| Formula | Symmetry | System | Theory | Remark | Result | measured |
|---|---|---|---|---|---|---|
| In2SeS | - | sheet | r²SCAN+rVV10 | doubtful | ionization potential 6.37 eV | - |
| trigonal Mo2CrTiC2N2 | No. 156 | SL with (m, n) = (1, 1) | HSE06 hybrid DFT | - | calculated bandgap 0.00 eV | - |
| Te2As2S | - | sheet, bilayer, parallel stacking, Te over S | DFT-LDA | - | EA 4.36 eV | - |
| silicon(IV) sulfide | - | sheet | PBEsol+D3(BJ) | - | EA 5.01 eV | - |
| cubic SnAgPd2 | No. 225 | - | PET-MAD-S 1.6 (machine-learned potential) | - | bulk elastic modulus 127 GPa | - |
| AlB2-type VB2 | P6/mmm | - | r2SCAN meta-GGA | - | formation energy per atom -0.78 eV per atom | formation enthalpy = -203.7 kJ/mol (298 K, phase equilibria) |
| Nb5Ag | Cmmm | - | DFT (PBEsol) | - | formation energy per atom 0.10 eV per atom | - |
| La2Se3 | P21/m | - | HLE17 | - | median of the energy distribution of optical transitions 4.203 eV | - |
| orthorhombic HgZnAg2Pd4 | No. 47 | SL with (m, n) = (3, 3) | r2SCAN meta-GGA | - | mass density 11.84 g cm⁻³; mean nearest-neighbor separation 2.674 Å; lattice parameter a 4.277 Å; b-axis lattice constant 6.981 Å; cell length c 12.79 Å; avg. distance from Zn to its 8 NNs 2.628 Å | - |
| monoclinic Cu2MoTaTi2 | No. 11 | SL with (m, n) = (2, 2) | SevenNet-l3i5 (machine-learned potential) | - | bulk elastic modulus 151 GPa | - |
| tetragonal CoFeZr4 | No. 97 | - | PBEsol+DMFT | - | largest persistent d-electron local moment in the paramagnet 0.221 μB; maximum equal-time d-shell moment 1.756 μB; mass enhancement m*/m 1.136 | - |
| monoclinic Y2Si3Ge3 | No. 12 | SL with (m, n) = (2, 2) | r2SCAN meta-GGA | - | formation energy per atom -0.41 eV per atom | - |